At the r²SCAN+rVV10 level, NaIn3As2Te2 (Pmc21) shows a density of 4.96 g/cm³ and a cohesive energy of 3.04 eV/atom.
At the r²SCAN0 level, cubic barium fluoride chloride (F-43m) shows a volume of 27.0 Å³ per atom. As measured, BaClF (P4/nmm) has a volume of 23.25 Å³/atom (diffraction).
According to r2SCAN, rhombohedral RbBiO2 (R-3m) has an energy of formation of -1.33 eV per atom.
According to r2SCAN, orthorhombic KY2CuS4 (Cmcm) has a calculated band gap of 1.19 eV.
At the r2SCAN level, tetragonal Li7Rh2Cd4Ge3 (P-4m2) shows a density of 6.13 g/cm³, a cohesive energy of 2.73 eV/atom and a states at Fermi level of 0.36 per eV per atom.
At the r²SCAN+U+rVV10 level, orthorhombic ordered WBr1.5Cl1.5 (Pmmn) shows a volume of 27.6 Å³ per atom.
According to r2SCAN, orthorhombic Mg7Sn2S11 (Immm) has an energy of formation of -1.26 eV per atom.
According to r2SCAN, ZrTa4W3C8 (R-3m) has an energy of formation of -0.38 eV per atom.
According to HSE06, monoclinic Ti2SnS5 (P2_1/m) has a calculated band gap of 0.91 eV.
According to r²SCAN+D4, Si2H6ClF (P21) has a density of 1.29 g/cm³ and an energy above competing phases of 23 meV/atom.
According to r2SCAN, hexagonal BaPa2O6 (P6_3/mmc) has a density of 8.63 g/cm³, an energy above competing phases of 19 meV/atom and a cohesive energy of 7.31 eV/atom.
At the r2SCAN level, ScMgNi4 (F-43m) (element: H) shows a mean binding energy of the H that fills it of 0.09 eV.
At the r²SCAN+D4 level, HgSi2Cl6 (R-3) shows a net moment of 0.00 μB per atom.
According to PBE, hexagonal niobium monosulfide (P6_3mc) has a volume of 15.8 Å³ per atom. In the lab, NbS (P-6m2) shows a volume of 15.55 Å³/atom (diffraction).
According to r2SCAN, orthorhombic Mn3Ni2Ga (Pmmm) has an energy of formation of -0.26 eV per atom.
According to r²SCAN+U, cubic SrVO3 has an energy of formation of -2.94 eV per atom.